Calculated properties

| compound | symmetry | case | functional | remark | result | experiment |
|---|---|---|---|---|---|---|
| Al2TaNbO8 | C2 | - | DFT (PBEsol) | - | formation energy -2.94 eV/atom | - |
| lanthanum indate | No. 167 | -2% uniaxial deformation along [0001] | DFT (PBEsol) | - | volume 13.8 Å³/atom | unstrained LaInO3 (Pnma): volume = 13.97 Å³/atom (295 K, diffraction) |
| SiSn | No. 119 | - | r2SCAN+rVV10 | - | density of states within about 0.2 eV of the Fermi level 0.384 states/eV per atom; mean Fermi velocity 12.83 10⁵ m/s | - |
| Mo2S3Se | No. 156 | +1.2% uniaxial deformation along [11-20] | PET-MAD-S 1.6+D3(BJ) (machine-learned potential) | - | volume 18.6 Å³/atom | - |
| CuIn5Se8 | No. 111 | under biaxial strain of +2% in the (001) plane | DFT (PBEsol) | - | lattice constant a 5.867 Å; lattice constant c 11.18 Å; density 5.477 g/cm³; mean distance to the nearest neighbour 2.530 Å; shortest distance from Cu to its first shell of neighbours 2.416 Å; longest distance from Cu to its first shell of neighbours 2.416 Å | - |
| Ni2CoIn3 | No. 65 | - | DFT-LDA | doubtful: the average over energy may be far from the value at the Fermi level itself, and can even change the other way | density of states within about 0.2 eV of the Fermi level 0.582 states/eV per atom | - |
| Co4NiSi10 | No. 166 | under biaxial strain of -4.5% in the (10-10) plane | DFT (PBE) | - | volume 12.3 Å³/atom | - |
| Y2FeAlO6 | No. 225 | pressurized to 20 GPa | DFT (PBE) | - | lattice constant a 7.246 Å; density 6.226 g/cm³; mean distance to the nearest neighbour 1.954 Å; shortest distance from O to its first shell of neighbours 1.799 Å; longest distance from O to its first shell of neighbours 1.824 Å; change in volume -7.906 % | - |
| Fe2Co3Au3 | No. 47 | pressurized to 4 GPa | PET-OMat-S (machine-learned potential) | - | volume 13.5 Å³/atom | - |
| platinum silicide | No. 186 | - | DFT (PBE) | - | density of states within about 0.2 eV of the Fermi level 0.318 states/eV per atom; mean Fermi velocity 9.354 10⁵ m/s | - |
| GaSb | Fm-3m | - | PET-MAD-S 1.6 (machine-learned potential) | - | volume 23.6 Å³/atom | - |
| A15 V3Ir | - | - | DFT (PBE) | - | density of states within about 0.2 eV of the Fermi level 0.704 states/eV per atom | - |
| In2PbP2 | No. 63 | - | DFT (PBE) | - | formation energy 0.02 eV/atom | - |
| SrPtSb | No. 187 | in the unit cell of BaPtSb | r2SCAN meta-GGA | - | lowest optical phonon at the zone centre (negative if imaginary) 45.33 cm⁻¹ | - |
| MnSiO4 | No. 65 | under biaxial strain of +1% in the (001) plane | SevenNet-0 (machine-learned potential) | - | energy relative to the unstrained cell 2.139 meV/atom; mean in-plane stress, positive in tension 3.801 GPa | - |
| HfPtS4 | No. 10 | - | DFT (PBE) | doubtful: it includes the strain energy of another functional's geometry | formation energy -1.02 eV/atom | - |
| Sn3SiO8 | No. 12 | - | MACE-MPA-0 (machine-learned potential) | - | volume 11.3 Å³/atom | - |
| Al8C3Si3 | No. 8 | under biaxial strain of +1% in the (001) plane | RPBE | - | density of states within about 0.4 eV of the Fermi level 0.187 states/eV per atom | - |
| GeSiO4 | No. 4 | - | CHGNet 0.3.0 (machine-learned potential) | - | volume 16.0 Å³/atom | - |
| Bi2Sb2Se3Te3 | No. 6 | shear strain of +1.5% between the [100] and [010] directions | PBE0@PBE | - | calculated band gap 0.71 eV | - |
| K2PdNi3O6 | No. 12 | - | r2SCAN meta-GGA | - | largest spin moment on one atom 0.070 μB | - |
| LiAsSe2 | No. 166 | - | PET-OMat-S (machine-learned potential) | - | volume 20.8 Å³/atom | LiAsSe2 (Cc): volume = 21.74 Å³/atom (100 K, diffraction) |
| PdAuAl4 | No. 166 | pressurized to 5 GPa | DFT (PBEsol) | - | density of states within about 0.2 eV of the Fermi level 0.336 states/eV per atom | - |
| Cs3HBr2 | No. 187 | - | DFT (PBE) | - | formation energy -1.26 eV/atom | - |
| HfSi2 | P6422 | - | DFT (PBE) | - | density of states within about 0.2 eV of the Fermi level 0.358 states/eV per atom; shear modulus (Hill average) 104.3 GPa; Young's modulus (Hill average) 250.1 GPa; elastic constant C11 286.5 GPa; elastic constant C12 61.07 GPa; elastic constant C13 46.42 GPa | - |
| InAlN2 | No. 8 | +1.2% uniaxial deformation along [010] | r2SCAN meta-GGA | - | hole mass (harmonic mean over directions) 0.527 m_e; energy relative to the unstrained cell 1.337 meV/atom; uniaxial stress, positive in tension 2.745 GPa | - |
| Ag3CuIn2Sn2 | No. 6 | under biaxial strain of +0.8% in the (100) plane | PET-OMat-S (machine-learned potential) | - | volume 21.6 Å³/atom | - |
| magnesium hafnate | No. 64 | - | DFT (PBE) | - | density 6.723 g/cm³; mean distance to the nearest neighbour 2.079 Å; lattice constant a 10.27 Å; lattice constant b 9.339 Å; lattice constant c 5.169 Å; mean distance from the Hf site to its 4 nearest neighbours 2.095 Å | - |
| B2NAs | No. 187 | - | rVV10 | - | formation energy 0.69 eV/atom | - |
| CrSnTe3 | - | two-dimensional crystal | HSE03 | - | magnetic moment 0.60 μB/atom | - |
| NaGaI4 | - | sheet, on the lattice of NaAlI4 | RPBE | - | electron affinity 5.01 eV | - |
| Tl2LiInCl6 | P4/mmm | - | HSE06@PBE | - | calculated band gap 2.63 eV | - |